Simulation summary

According to DFT-r2SCAN, LuBO3 [R3] has a V/N of 12.3 Å^3/atom. When LuBO3 (R-3c) is measured, the volume is 11.31 Å³/atom (diffraction).
According to r²SCAN+rVV10, TlScS2 [P63/mmc] has an enthalpy of formation of -1.58 eV/atom.